Computed values

formula, space group, system, experiment, theory, volume per atom [Å³ per atom]
barium cadmium iron hydride BaCdFeH₆, No. 216, -, -, DFT-PBE, 11.2
ZrSi5Ge6, C2, -, -, PET-OMAD-S (machine-learned potential), 22.5
Zn₃S₂Se, No. 156, -, -, PET-OMAD-S (machine-learned potential), 20.2
K₂BiSbO₆, No. 146, (101̄0)-plane biaxial strain: -3%, -, DFT-PBE, 16.4
MnS2, Pnma, -0.8% biaxial strain in the (001) plane, unstrained MnS2 (Pa-3): volume = 18.76 Å³/atom (diffraction), DFT-PBEsol, 15.5
LaAgAl₃ intermetallic, No. 107, -, -, DFT-r2SCAN, 21.1
HfZr₃C₃N, No. 160, (112̄0)-plane biaxial strain: -0.8%, -, PET-OMat-S (machine-learned potential), 12.6
calcium zirconium tin oxide Ca₂ZrSnO₆, No. 123, -, -, DFT-PBE, 14.0
Ge₃Si₃N₈, No. 166, -, -, PET-MAD-S 1.6+D3(BJ) (machine-learned potential), 8.9
K₂TeOF₄, No. 63, -, volume = 17.95 Å³/atom (diffraction), DFT-PBEsol, 17.9
HfZrNbN3, I4mm, +0.8% biaxial strain in the (001) plane, -, SevenNet-l3i5 (machine-learned potential), 11.8
SnSiO₄, No. 47, -, -, PET-OMAD-S (machine-learned potential), 10.1